[PBE] TiW5 (Cmmm, #65): cell volume per atom = 16.1 Å³/atom
[RPBE] LuYIr6C4 (P6/mmm, #191): cell volume per atom = 13.3 Å³/atom
[rev-vdW-DF2] GeSb2Se2Te2 (R3m), sheet, 1 layer: calculated energy gap = 0.52 eV
[MACE-MPA-0+D3(BJ) (machine-learned potential)] Sb2As2Se3Te3 (Cm), Bi substituting for Se (site 1 of 3), 1 in 9: substitution energy = 1.11 eV
[r2SCAN+rVV10] Sr2PdPt3 (R-3m, #166): near-Fermi-level density of states (DOS, window half-width ≈ 0.4 eV) = 0.513 states/eV per atom
[r2SCAN] Hf3ZrN4 (P4/mmm), Ta substituting for Zr, 1 in 4: lattice parameter a = 3.195 Å, unit-cell parameter c = 9.040 Å, mean dopant–neighbour distance over the 6 closest atoms = 2.240 Å, relative change in mean atomic volume = -0.815 %
[PBE] Ca2WSeO8 (I-4): compression modulus = 76 GPa
[PBEsol] Al5AsSb4 (R3m), (11-20) surface, 4.3 Å film: calculated direct band gap = 1.584 eV
[PBE+D3] In4TeSe2S (P3m1), As substituting for Se (site 2 of 2), 25% As (remark: doubtful): net spin magnetic moment per cell = 0.000 Bohr magnetons, maximum local spin moment = 0.000 Bohr magnetons
[revTPSS] MnSO4 (manganese sulphate) (Cmcm, #63): net magnetic moment μ = 0.83 μB/atom
[PBE+D3] In3PAsSb(11-20) surface (P3m1, #156), 8.9 Å film (remark: doubtful: it includes the strain energy of another functional's geometry): surface formation energy = 0.57 J/m2
[PBE] Hg2SSe(010) surface (Cm, #8), 10.6 Å film: CBM depth below vacuum = 4.66 eV
[HSE06@PBE] AgHF2 (silver hydrogen fluoride) (R-3m, #166), (11-20) face, 3.7 Å film: calculated energy gap = 4.51 eV
[PBEsol] Zn3CdTe4 (P-43m, #215): maximum zone-centre phonon frequency ω_max of the modelled cell = 178.5 1/cm, alloy formation enthalpy from the F-43m parent compounds ZnTe and CdTe = 9.350 meV atom⁻¹
[PBEsol] MgZnO2(11-20) surface (P3m1, #156), 9.8 Å film: E_vac − E_VBM = 5.76 eV
[PBE] NbSiAs(100) surface (P4/nmm, #129), 8.7 Å film: near-Fermi-level density of states (DOS, window half-width ≈ 0.2 eV) = 0.490 states/eV per atom
[PW91] Al3PSb2 (Cm), Sn substituting for P, 1 in 5 (remark: doubtful: it includes the strain energy of another functional's geometry): substitution energy = 1.99 eV
[GW (G0W0@PBE)] Pb3Si2GeC6 (P31m): calculated energy gap = 0.97 eV
[r2SCAN] BaSi2 (barium disilicide) (Pnma, #62): calculated largest gap near EF = 0.872 eV, calculated HOMO-LUMO energy gap ΔEHL = 0.872 eV [expt.: band gap = 1.24 eV (diffuse reflectance)]
[HSE06@PBE] Ge2N2O (Cmc21), (010) surface, 8.8 Å film: CBM depth below vacuum = 4.67 eV
[PET-OMat-S (machine-learned potential)] CuNiAl(100) surface (I4mm, #107), 4.4 Å film: surface formation energy = 1.95 J/m2
[PBEsol] Fe3Ni2(001) surface (Immm, #71), 6.6 Å film: calculated energy gap = 0.00 eV
[PBE] rock-salt KCl (Fm-3m), (110) surface, 9.0 Å film: avg. NN distance rNN = 3.079 Å, height difference between the highest and lowest nuclei in the film = 6.684 Å, smallest interatomic separation = 3.067 Å
[PBE] NbW2(001) surface (I4/mmm, #139), 19.4 Å film: surface formation energy = 4.33 J/m2